Crystal & Space group & Case & Method & Remark & Result & lab value \\
\hline
B1 ZrN & - & (111)-plane biaxial strain: -1.6% & HSE & - & volume 11.7 Å³/atom & unstrained ZrN (Fm-3m): volume 11.99 Å³/atom (diffraction) \\
Ti$_{4}$NiPd intermetallic & Cmmm & - & PET-OMat-S (machine-learned potential) & - & shear modulus (Hill average) 51.58 GPa; Young's modulus (Hill average) 137.4 GPa; Poisson's ratio (Hill average) 0.332; longitudinal speed of sound in a polycrystal 5.665 km/s; transverse speed of sound in a polycrystal 2.840 km/s; elastic Debye temperature 380.9 K & - \\
MgCd$_{2}$Hg$_{2}$Se$_{5}$ (magnesium cadmium mercury selenide) & I$\bar{4}$m2 & - & r2SCAN+SOC & - & formation energy -0.71 eV/atom & - \\
BaPdSnSi$_{2}$ (barium palladium tin silicide) & I4mm & sheared by +3% between the [001] and [110] axes & HSE & without LO-TO splitting & highest zone-center phonon 283 cm-1 & - \\
CoNi$_{2}$Ga intermetallic & P4/mmm & keeping the PtNi$_{2}$Ga lattice & r²SCAN & - & magnetic moment 0.58 μB/atom & - \\
CuGeP$_{2}$ & I$\bar{4}$2d & (001)-plane biaxial strain: +2% & LDA & - & lowest optical phonon at the zone centre (negative if imaginary) 101.9 cm⁻¹ & - \\
Ba2Ag5LaSe5S & Cm & -0.5% biaxial strain in the (010) plane & GGA-PBEsol & doubtful & mean electronic relative permittivity 8.562; long-wavelength refractive index (mean over directions) 2.926 & - \\
Al$_{2}$Sn$_{2}$SeS$_{3}$ & Fmm2 & - & r²SCAN & - & mean distance from Se to its 2 nearest neighbours 2.419 Å & - \\
NiGaO$_{3}$ (nickel gallium oxide) & P6$_{3}$/mmc & - & GGA-PBEsol & - & lattice constant a 3.133 Å; lattice constant c 11.59 Å; density 5.945 g/cm³; mean distance to the nearest neighbour 1.928 Å; shortest distance from O to its first shell of neighbours 1.809 Å; longest distance from O to its first shell of neighbours 2.026 Å & - \\
SrOs2O6 & P-31m & - & HSE12 & - & volume 13.8 Å³/atom & - \\
Nb$_{2}$Cu intermetallic & P4/nmm & keeping the Nb$_{2}$Au lattice & GGA-PBEsol & - & resistivity from phonons at 300 K (in the basal plane) 32.99 μΩ cm; resistivity from phonons at 300 K (along c) 42.76 μΩ cm; electron-phonon coupling constant λ 0.786; electrons' mean free path at 300 K 3.979 nm & - \\
chalcopyrite CuBTe$_{2}$ & - & - & r²SCAN & - & theoretical band gap 1.27 eV & - \\
TiMo$_{5}$AlAg intermetallic & Pmm2 & - & HSE & - & density of states within about 0.2 eV of the Fermi level 0.634 states/eV per atom & - \\
SnHgS$_{2}$ (tin mercury sulfide) & R3m & - & r²SCAN & - & hole mass (harmonic mean over directions) 0.754 m_e & - \\
Au2Tl2I3Br5 & P1 & +1.5% biaxial strain in the (001) plane & LDA & - & theoretical band gap 0.25 eV & - \\
Y2SiGeO7 & P21/m & - & SOGGA11 & doubtful: it includes the strain energy of another functional's geometry & formation energy -2.59 eV/atom & - \\
Ga$_{5}$P$_{4}$Sb & R3m & 3 GPa & GGA-PBEsol & - & theoretical band gap 0.00 eV & - \\
B19 MoRh & Pmma & - & GGA-PBEsol & - & density of states within about 0.2 eV of the Fermi level 0.771 states/eV per atom; mean Fermi velocity 5.169 10⁵ m/s & - \\
TiNH & F-43m & - & HSE & - & formation energy -0.93 eV/atom & - \\
GaAl$_{3}$N$_{2}$P$_{2}$ & Pm & - & GGA-PBEsol & doubtful & mean electronic relative permittivity 8.160; long-wavelength refractive index (mean over directions) 2.857 & - \\
Pb$_{2}$Hg$_{4}$STe$_{5}$ & P3m1 & - & r²SCAN & - & volume 37.0 Å³/atom & - \\
Sr3Sc4O9 & R3 & - & GGA-PBEsol & doubtful & hole mass (harmonic mean over directions) 1.594 m_e & - \\
Fe$_{3}$Al intermetallic & Fm$\bar{3}$m & - & r²SCAN & - & density of states within about 0.2 eV of the Fermi level 0.945 states/eV per atom; mean Fermi velocity 3.033 10⁵ m/s; spin polarisation near the Fermi level -64.87 %; largest spin moment on one atom 2.654 μB & ordered moment 2.2 μB (for Fe, Fe site with eight Fe neighbours) \\
Ba$_{2}$PtZnN (barium platinum zinc nitride) & P4/mmm & - & LDA & without LO-TO splitting & highest zone-center phonon 869 cm-1 & - \\